formula & space group & case & theory & result & experiment \\
\hline
PuFeC2 & Amm2 & - & DFT (r2SCAN) & energy above competing phases 70 meV/atom; states at Fermi level 0.54 per eV per atom & - \\
ThZnAsN & P63mc & - & HSE06+D3 & calculated least direct gap 1.58 eV; density 8.73 g/cm³; energy above competing phases 71 meV/atom & - \\
CsCaPO4 & I-4 & - & r2SCAN+rVV10 & magnetic moment 0.00 μB/atom & - \\
TmPdGa2 & Cmcm & - & DFT (r2SCAN) & volume 17.8 Å³/atom & volume = 17.85 Å³/atom (diffraction) \\
WS2:Nb ([Nb] = 10^20.4 cm⁻³, growth temperature 950 °C, anion share 0.85) & - & - & HSE06 defect energies with mass action & log10 of the holes per cm³ 20.40; supersaturation -0.110 eV & - \\
Re2Al & I4/mmm & - & DFT (PBE) & density 15.29 g/cm³; energy above competing phases -49 meV/atom; cohesive energy 6.62 eV/atom; states at Fermi level 0.48 per eV per atom & - \\
rock-salt LaO & Fm-3m & (100) face & DFT (PBE) & work function 2.19 eV & - \\
paralaurionite (Pb(OH)Cl) & - & - & r2SCAN+rVV10 & density 6.23 g/cm³; energy above competing phases -36 meV/atom & density = 6.1 g/cm³ (paralaurionite, monoclinic) \\